Computed values

## Cs2PdSe4 (Pmna)
r2SCAN+rVV10 results
cell volume per atom: 33.5 Å3/atom

## FeZrO3 (R-3)
r2SCAN+rVV10 results
net magnetic moment μ: 0.80 Bohr magnetons per atom

## NaMgSb (P4/nmm)
an optimally tuned hybrid (PBE-based, with a spin-orbit correction) results
calculated difference between the minimum direct gap and the fundamental gap with the optimally tuned hybrid functional: 0.13 eV

## βII-lithium manganese silicate
PBE results
net magnetic moment μ: 0.00 Bohr magnetons per atom

## KNiTl(CN)2 (P4/mmm)
r2SCAN results
net magnetic moment μ: 0.00 Bohr magnetons per atom

## Rb₂GaH₃ (R3m)
r2SCAN results
calculated band-gap energy: 2.06 eV

## TlSnS₂ (R3̄m)
r2SCAN results
mass density: 6.47 g/cc
energy above the convex hull of competing phases: 74 meV per atom
cohesive energy (E_coh): 3.24 eV atom⁻¹
density of states at the Fermi level: 0.64 per eV per atom

## CaCoGaSi (Cmcm)
r2SCAN results
bulk modulus: 89 GPa

## manganese silicon nitride (Pna2₁)
r2SCAN results
cell volume per atom: 10.7 Å3/atom
experiment: volume = 10.89 Å³/atom (diffraction)

## Sc2Fe3Co (R-3m)
r2SCAN results
formation energy from the elements: -0.25 eV atom⁻¹

## cobalt metavanadate (C2/c)
r2SCAN+U results
net magnetic moment μ: 0.00 Bohr magnetons per atom
experiment: CoV2O6 (P-1): saturation moment per atom = 0.3222 μB (powder, in a saturating field, 2 K, magnetisation isotherm)

## NdPt₃Si₂ (Imma)
PBEsol results
cell volume per atom: 17.0 Å3/atom